Simulation summary

- Mn3Fe3PdNi (Cmme): PBEsol ΔE_f 0.1 eV atom⁻¹
- monoclinic Hf4SnSSe9 (#8): rMS-RPBEl (remark: doubtful: it includes the strain energy of another functional's geometry) ΔE_f -1.1 eV atom⁻¹
- cubic SrTlO3 (#221): HSE06 (remark: doubtful: it includes the strain energy of another functional's geometry) ΔE_f -1.2 eV atom⁻¹
- orthorhombic IrCo6Pt5 (#65): PBEsol ΔE_f 0.0 eV atom⁻¹
- tetragonal NbS (#109): RPA@r²SCAN ΔE_f -1.1 eV atom⁻¹
- Hg7S2Se2Te3 (R3m): PBEsol ΔE_f -0.1 eV atom⁻¹
- monoclinic CrMn2Br6 (#12): PET-OMat-S (machine-learned potential) (remark: doubtful: it includes the strain energy of another functional's geometry) ΔE_f -0.9 eV atom⁻¹
- orthorhombic LiSb3O4Br2 (#38): r²SCAN+D4 ΔE_f -1.5 eV atom⁻¹
- monoclinic SiO2 (#12): SCAN (remark: doubtful: it includes the strain energy of another functional's geometry) ΔE_f -2.9 eV atom⁻¹; vs experimental value: SiO2 (alpha, P3121): formation enthalpy = -910.94 kJ/mol, or -3.1471 eV/atom (298 K)
- rhombohedral LiFeHfZrO6 (#146): r²SCAN+rVV10 ΔE_f -2.9 eV atom⁻¹
- tetragonal Pt3Ni5 (#119): BEEF-vdW ΔE_f -0.1 eV atom⁻¹
- monoclinic C10H10F6IN2P (#12): LDA (remark: doubtful: it includes the strain energy of another functional's geometry) ΔE_f -0.8 eV atom⁻¹
- orthorhombic SrCaCuN (#63): optB88-vdW (remark: doubtful: it includes the strain energy of another functional's geometry) ΔE_f -0.6 eV atom⁻¹
- monoclinic In2AlP2As (#8): r²SCAN ΔE_f -0.5 eV atom⁻¹
- rhombohedral HfTa2Si2C5 (#160): optPBE-vdW ΔE_f 0.0 eV atom⁻¹
- tetragonal La2DyAg (#139): PET-OMat-S (machine-learned potential) ΔE_f -0.1 eV atom⁻¹
- tetragonal WCo2Ni (#123): r²SCAN ΔE_f 0.1 eV atom⁻¹
- orthorhombic ScGa (#62): MACE-MPA-0 (machine-learned potential) ΔE_f -0.6 eV atom⁻¹
- monoclinic Ir3NiGe4 (#6): r²SCAN ΔE_f -0.4 eV atom⁻¹
- trigonal Zr2HfSn2Se10 (#156): MACE-MPA-0 (machine-learned potential) (remark: doubtful: it includes the strain energy of another functional's geometry) ΔE_f -0.9 eV atom⁻¹
- triclinic CaLa3Ni2Si2 (#1): SevenNet-l3i5 (machine-learned potential) (remark: doubtful: it relaxed to a cell whose proportions differ from the given one's by over 8%) ΔE_f -0.6 eV atom⁻¹
- cubic TaRuCu4 (#216): MS-B86bl ΔE_f 0.0 eV atom⁻¹
- monoclinic BiAs2GaSe2Te4 (#6): rev-vdW-DF2 ΔE_f -0.1 eV atom⁻¹
- triclinic Ag5Cu2Au (#1): PBEsol ΔE_f 0.0 eV atom⁻¹
- wolframite InTaO4 (P2/c): SevenNet-l3i5+D3(BJ) (machine-learned potential) ΔE_f -2.4 eV atom⁻¹
- tetragonal Ti2Fe2Rh2ZnAl (#115): r²SCAN (remark: doubtful) ΔE_f -0.5 eV atom⁻¹
- orthorhombic Cd2Be3S3Se2 (#44): SCAN (remark: doubtful: it includes the strain energy of another functional's geometry) ΔE_f -0.9 eV atom⁻¹
- orthorhombic Al5Sc3 (#65): PET-OMAD-S (machine-learned potential) ΔE_f -0.4 eV atom⁻¹
- hexagonal Hf5Ta (#189): r²SCAN-L ΔE_f 0.1 eV atom⁻¹
- ScTiPt (P-62m): r²SCAN+rVV10 ΔE_f -0.9 eV atom⁻¹
- rhombohedral CaAl2ZrO6 (#155): HSE06 ΔE_f -3.2 eV atom⁻¹
- ilmenite-type LiNbO3: r²SCAN ΔE_f -2.8 eV atom⁻¹; vs experimental value: LiNbO3 (rhombohedral, R3c): formation enthalpy = -1342 kJ/mol (powder, 298 K, oxide melt solution calorimetry with thermochemical cycle)